Computed values

Crystal; Symmetry; System; Theory; Remark; Result; lab value
RuCoNi2Si8; P2/m, monoclinic; -; PBE; -; "shortest center-to-vertex distance in the Co coordination polyhedron 2.299 angstrom; maximum first-shell Co–neighbour separation r_max 2.337 angstrom"; -
TiNiSi2; Pmn21, orthorhombic; -; PBEsol; -; atomic volume 13 Å³/atom; -
InGa2AlO6; R3, rhombohedral; R3 atomic arrangement with 50% mixed pairs; PBEsol+D3; doubtful: it includes the strain energy of another functional's geometry; formation energy from the elements -2.2 eV per atom; -
GeSi3; P21/m; at 1.5 GPa; GW (G₀W₀@PBE); -; theoretical Eg (direct) 0.747 eV; -
HfWN2; P-3m1, trigonal; -; PBEsol; doubtful; mean Fermi speed 4.077 10⁵ m/s; -
PtOSe; P3m1, trigonal; -; rev-vdW-DF2; -; "crystal density 10.65 g/cm^3; average nearest-neighbor distance 2.297 angstrom; a-axis lattice constant 3.475 angstrom; unit-cell edge length c 4.327 angstrom; Se-site bond length averaged over the 6 nearest neighbours 2.619 angstrom"; -
ferric oxide; R-3c, rhombohedral; -3% strain applied along the [0001] axis; MACE-MPA-0 (machine-learned potential); -; atomic volume 11 Å³/atom; unstrained Fe2O3 (R-3c): volume = 10.04 Å³/atom (diffraction)
D023 ZrAl3; I4/mmm; -; r2SCAN; -; theoretical band-gap energy 0.0 eV; band gap = 0 eV (tetragonal, a metal, no gap)
Al2PAs; R3m, rhombohedral; -0.5% strain applied along the [0001] axis; MACE-MPA-0 (machine-learned potential); -; atomic volume 22 Å³/atom; -
In7Ga; Cmmm, orthorhombic; +0.75% strain applied along the [100] axis; PBE; -; "maximum first-shell In–neighbour separation r_max 3.402 angstrom; average strain perpendicular to the loading direction -0.294 %"; -
LiBeBi; P63/mmc; -; PET-MAD-S 1.6 (machine-learned potential); -; compression modulus 38 GPa; -
TaWCo6; P-6m2, hexagonal; -; optB88-vdW; -; atomic volume 12 Å³/atom; -
WSSe; P-6m2, hexagonal; -; PBE+D3(BJ); -; formation energy from the elements -0.7 eV per atom; -
CrAl3O6; R3, rhombohedral; -; PBE+U; -; maximum local spin moment 2.836 μB; -
TiNb2N3; I4/mmm, tetragonal; -; PET-OMat-S (machine-learned potential); -; compression modulus 281 GPa; -
Mn3HgS3Se; Pm, monoclinic; -; PBE; -; atomic volume 24 Å³/atom; -
ilmenite FeTiO3; R-3; -; PET-OMat-S (machine-learned potential); -; atomic volume 11 Å³/atom; volume = 10.53 Å³/atom (diffraction)
Zr3N2O3; Cmc21, orthorhombic; biaxially strained by +2% in the (100) plane, cell otherwise fixed; MACE-MPA-0 (machine-learned potential); -; "energy relative to the unstrained structure 12.16 meV/atom; half-trace of the in-plane stress tensor (compression negative) 6.243 GPa"; -
B3NPAs; Cm, monoclinic; -; MACE-MPA-0 (machine-learned potential); -; Debye temperature derived from elastic moduli 744.9 K; -
Ti2W2MoS10; -; free-standing 2D crystal; r2SCAN; -; E_vac − E_CBM 6.1 eV; -
Ga2ScAlO6; R3, rhombohedral; R3 atomic arrangement with 100% mixed pairs; SevenNet-0 (machine-learned potential); -; relative energy vs. the R3 ordering with 75% heteroatomic pairs 0.279 meV/atom; -
Au2AgSn2; P3m1, trigonal; in the Pd2AgSn2 lattice; PBEsol; -; density of states N(E) averaged over approximately EF ± 0.2 eV 0.384 states/eV per atom; -
SnGeSe2; -; free-standing 2D crystal, uniaxial strain of -1% parallel to the shortest primitive vector; PBE; -; softest optical mode frequency at q = 0 (negative if unstable) 57.12 cm⁻¹; -
AgNbS3; R3c, rhombohedral; -; PBEsol; -; atomic volume 20 Å³/atom; -
Pb2HfSnO6; Pmm2, orthorhombic; -; r2SCAN; -; formation energy from the elements -2.2 eV per atom; -
rhombohedral antimony; -; +0.5% strain applied along the [11-20] axis; PBE; doubtful; density of states N(E) averaged over approximately EF ± 0.2 eV 0.059 states/eV per atom; -
rock-salt strontium telluride; -; -; GW (G₀W₀@PBE); -; theoretical band-gap energy 2.7 eV; smallest direct gap = 3.6 eV (optical spectroscopy)
B2 MnNi; -; -; PBE; not the ground state; atomic volume 12 Å³/atom; volume = 13.23 Å³/atom (diffraction)
In5GaP6; Pm, monoclinic; -; HSE06@PBE; -; theoretical Eg (direct) 1.524 eV; -
As3N5; Imm2, orthorhombic; -; PBEsol; -; atomic volume 11 Å³/atom; -
aluminum chloride; C2/m, monoclinic; -; LDA; -; theoretical Eg (direct) 4.954 eV; -
AuFe; R-3m, rhombohedral; -; PBE; -; magnetization M 1.4 μB/atom; -